With MS-B86bl, we obtain for Ag2ScAlO4 [No. 166] a computed minimum direct band gap of 2.547 eV.

With PBEsol, we obtain for Ba2CaOsO6 [I4/m] (remark: not the ground state) a magnetic moment of 0.17 μ_B/atom.

With r²SCAN+D3(BJ), we obtain for C6H6In2I2Se4 [P-1] (at 1 GPa) a computed electronic band gap of 2.59 eV.

Experiment gives LaSF (P4/nmm) a band gap of 2.8 eV (optical absorption edge). Calculations on LaSF (lanthanum fluoride sulfide) [No. 194] with HSE12 yield a computed electronic band gap of 3.15 eV.

Calculations on ZrBi2Sb [No. 36] with HSE06 yield a computed electronic band gap of 0.00 eV.

With PBEsol+DMFT, we obtain for Ba3Ni2O6 [I4/mmm] a largest local d moment surviving at long times in the paramagnet of 0.934 μB, a highest instantaneous on-site magnetic moment of the d electrons of 1.477 μB and a quasiparticle mass renormalisation of 2.795.

Calculations on Ru6PtNi2 [P-3m1] (on the lattice of Fe6PtNi2) with r2SCAN yield a density of states N(E) averaged over approximately EF ± 0.2 eV of 1.068 states/eV per atom.

Calculations on C2As2F12N2Te4 [P21/c] (at 2 GPa) with HSE06+D3 yield a computed minimum direct band gap of 2.122 eV.

With PBEsol+DMFT, we obtain for perovskite lanthanum titanium trioxide [No. 62] a largest local d moment surviving at long times in the paramagnet of 0.456 μB, a highest instantaneous on-site magnetic moment of the d electrons of 1.350 μB and a quasiparticle mass renormalisation of 1.878.

With PET-MAD-S 1.6 (machine-learned potential), we obtain for InGa3N3Sb [No. 156] (remark: doubtful: the cell is unstable against strain in DFT) a bulk modulus B0 of 71 GPa.

With PBEsol, we obtain for Ba3Tb2O5Cl2 [No. 139] a bulk modulus B0 of 72 GPa.

Calculations on Pb5S2Se2Te [No. 12] (-1.5% uniaxial strain along [010]) with PET-OMAD-S (machine-learned potential) yield an elastic strain energy of 2.583 meV/atom and a uniaxial stress (+ tensile, − compressive) of -2.001 GPa.